We ran r²SCAN+rVV10 on AlB2-type hafnium diboride (space group P6/mmm, no. 191) and found that its E_f is -1.1 eV/atom. Experimentally, it has a formation enthalpy of -323.3 kJ/mol (298 K, Langmuir evaporation near 2600 K).

When monoclinic Hg2ZnAgMg2 (space group C2/m, no. 12) is calculated with HSE06, the E_f is -0.1 eV/atom.

When Ga4AlBN2As4 (space group Cm) is calculated with PBEsol, the E_f is -0.1 eV/atom.

We ran TPSS on monoclinic PdLiKO2 (space group C2/m, no. 12) (remark: doubtful: it includes the strain energy of another functional's geometry) and found that its E_f is -1.1 eV/atom.

We ran PBEsol on monoclinic AlCa2GeP (space group P21/m, no. 11) and found that its E_f is -0.8 eV/atom.

We ran r2SCAN on NbW (space group Cmme) and found that its E_f is 0.0 eV/atom.

We ran r²SCAN+D3(BJ)-ATM on Ca8AgPd3 (space group P422) and found that its E_f is -0.4 eV/atom.

We ran PBEsol on orthorhombic Zn3Hg2S2Te3 (space group Imm2, no. 44) and found that its E_f is -0.4 eV/atom.

When trigonal SnCd2S2Se (space group P3m1, no. 156) is calculated with PET-OMat-S (machine-learned potential), the E_f is -0.5 eV/atom.

We ran optB88-vdW on CSi11 (space group P3m1) (remark: doubtful: it includes the strain energy of another functional's geometry) and found that its E_f is 0.2 eV/atom.

We ran MS-B86bl on tetragonal PdZr (space group P4/nmm, no. 129) and found that its E_f is -0.6 eV/atom. Experimentally, PdZr (Cm) has a formation enthalpy of -122.6 kJ/mol (high-temperature mixing calorimetry at 1400 K).

When tetragonal Pd2PtHf (space group P4/mmm, no. 123) is calculated with HSE06, the E_f is -1.1 eV/atom.